scheelite-type zirconium germanate by BLYP → elastic modulus C33 244 GPa, elastic modulus C44 61.7 GPa, elastic modulus C66 99.3 GPa
1T-vanadium diselenide by PBE0, Reuss's bound, as under hydrostatic pressure → incompressibility 2 GPa [lab value: bulk modulus 46.5 GPa (1T trigonal, 300 K, high-pressure powder x-ray diffraction)]
CePt2 (Fd-3m) by RPBE → atomic volume 20.0 Å3/atom
Pb2NbO2(SeO3)2Cl (P21) by GGA-PBE → unit cell dimension a 8.933 Å, lattice constant b 5.496 Å, lattice angle β 112.89 deg
Co2MnSn (Fm-3m) by HSE → spin contribution to the Co magnetic moment 1.77 Bohr magnetons, spin contribution to the Mn magnetic moment 4.04 Bohr magnetons [lab value: ordered moment 0.75 μB (L2_1, for Co), ordered moment 4 μB (L2_1, for Mn)]
H3PO4 (P21/c) by r²SCAN0 → unit cell dimension a 5.750 Å, lattice constant b 4.775 Å, c-axis lattice parameter 11.683 Å, lattice angle β 95.89 deg
orthorhombic gadolinium manganite by BLYP (remark: in its own antiferromagnetic order) → magnetic moment 0.00 Bohr magnetons per atom
wurtzite MgTe (P63mc), on the r2SCAN+rVV10 structure by an optimally tuned hybrid with spin-orbit coupling → computed band gap E_g 3.98 eV [lab value: band gap 3.49 eV (β, wurtzite, direct)]
smithsonite (zinc carbonate) (R-3c) by HSE → computed band gap E_g 5.80 eV
CaZn2P2 (P-3m1) by OFR2 → unit cell dimension a 3.991 Å, c-axis lattice parameter 6.741 Å [lab value: a = 4.038, c = 6.836 Å (CaAl2Si2 type, X-ray diffraction)]
hcp scandium by revPBE → spin contribution to the Sc magnetic moment 0.28 Bohr magnetons
rock-salt hafnium monocarbide (Fm-3m) by vdW-DF2 → elastic modulus C33 445 GPa, elastic modulus C44 163 GPa, elastic modulus C66 163 GPa [lab value: C44 180 GPa (B1 NaCl, 298 K)]
EuMnO3 (Pnma) by rVV10 → ΔH_f -2.65 eV per atom
lacunar spinel AlV4S8 (F-43m) by HSE06+D3 → unit cell dimension a 9.646 Å [lab value: a = 9.656 Å (X-ray powder diffraction)]
gold monoselenide (C2/m) by B3LYP (remark: it relaxed far from the starting structure) → computed smallest direct band-gap energy E_g,dir 2.48 eV
CsCl-type ScRh by r²SCAN → ΔH_f -1.08 eV per atom [lab value: formation enthalpy -189 kJ/mol]